Computed values

| crystal | symmetry | system | method | remark | result | experimental value |
|---|---|---|---|---|---|---|
| SnTe3O8 | Ia-3 | - | r2SCAN, over all directions | - | average electron effective mass 1.17 m0 | - |
| GaVO4 | C2/m | - | r2SCAN+U | without LO-TO splitting | highest phonon wavenumber at q = 0 (without LO–TO splitting) 991 cm^-1 | - |
| Sr2Ta2O7 | Fd-3m | - | PBE0 | - | theoretical minimum direct band gap 3.87 eV; theoretical band gap with SOC 3.82 eV; calculated density 7.18 g/cm^3; energy relative to the most stable decomposition products 59 meV atom⁻¹ | Sr2Ta2O7 (Cmcm): band gap 4.6 eV, band gap 4.6 eV (powder) |
| LiCaAlN2 | P2_1/c | - | r2SCAN+rVV10 | - | calculated density 3.00 g/cm^3; cohesive energy per atom 4.71 eV per atom | - |
| LiAlSiTe4 | Pm | temperature: 300 | Boltzmann equation in PET-MAD, on a structure that the potential relaxed and DFT didn't | - | proportion of heat-carrying phonon scattering due to 4-phonon interactions at 300 K (Peierls-Boltzmann equation, machine-learning force field) 9.0 %; phonon MFP at 50% of cumulative κL at 300 K from the Boltzmann transport equation with an MLIP 35.4 nm; 300 K lattice thermal conductivity (LTC) along a from the Peierls–Boltzmann equation using a machine-learned potential 6.35 W/mK; κL along b at 300 K (BTE, MLIP) 10.50 W/mK; lattice thermal conductivity along the c axis at 300 K (BTE, MLIP) 2.99 W/mK | - |
| Mg3Nb2O8 | C2/m | - | r2SCAN, at 300 K with vibrations | - | equilibrium volume at 300 K (r2SCAN + phonons) 11.92 Å³/atom | - |
| Sc2O3 | C2/m | - | PBE0 | - | E_form -3.67 eV per atom | Sc2O3 (Ia-3): formation enthalpy -455.6 kcal/mol (298 K) |
| La3YO6 | Ia-3 | - | HSE06 | - | theoretical band gap 4.55 eV | - |